Simulation summary

Within r2SCAN meta-GGA, Zr2IrCu in Pmc21 is found to have a compression modulus of 154 GPa. Within r²SCAN+rVV10, LaCO in C2/m, no. 12 is found to have a compression modulus of 97 GPa. Within r²SCAN+rVV10, RbBiCl4 in P2/c, no. 13 is found to have a compression modulus of 17 GPa. Within r²SCAN+U, MgTi3O6 in R-3, no. 148 is found to have a compression modulus of 154 GPa. Within r2SCAN meta-GGA, Sr3Ag4Zn4 in Immm is found to have a compression modulus of 47 GPa. Gd8TaNb7O32 in C2, no. 5 was studied in r2SCAN meta-GGA, where its compression modulus equals 146 GPa. CaH2P2O7 in C2/c, no. 15 was studied in r2SCAN meta-GGA, where its compression modulus equals 51 GPa. ordered Ta2Se0.5S0.5 in P4mm, no. 99 was studied in r²SCAN+D4, where its compression modulus equals 83 GPa. GeNb2Te4 in P21/c, no. 14 was studied in r²SCAN+D4, where its compression modulus equals 36 GPa. Nb2N3 in Pnma was studied in r2SCAN meta-GGA, where its compression modulus equals 327 GPa. As measured, Nb2N3 (Pnma) has a bulk modulus of 300 GPa (compression in a diamond anvil cell). Within r2SCAN meta-GGA, Y2Fe5Ni3B2 in P6mm, no. 183 is found to have a compression modulus of 152 GPa. Within r2SCAN meta-GGA, ZrTiCo4 in F-43m is found to have a compression modulus of 170 GPa. Sc3RuC4 in Immm, no. 71 was studied in GGA-PBEsol, where its compression modulus equals 197 GPa. Within r2SCAN meta-GGA, MgZr3N4 in I4/mmm is found to have a compression modulus of 240 GPa. Within r²SCAN+rVV10, Li2Pd3Sn2 in R3m, no. 160 is found to have a compression modulus of 97 GPa. Pd3Cu2 in P4/mmm, no. 123 was studied in r2SCAN meta-GGA, where its compression modulus equals 176 GPa.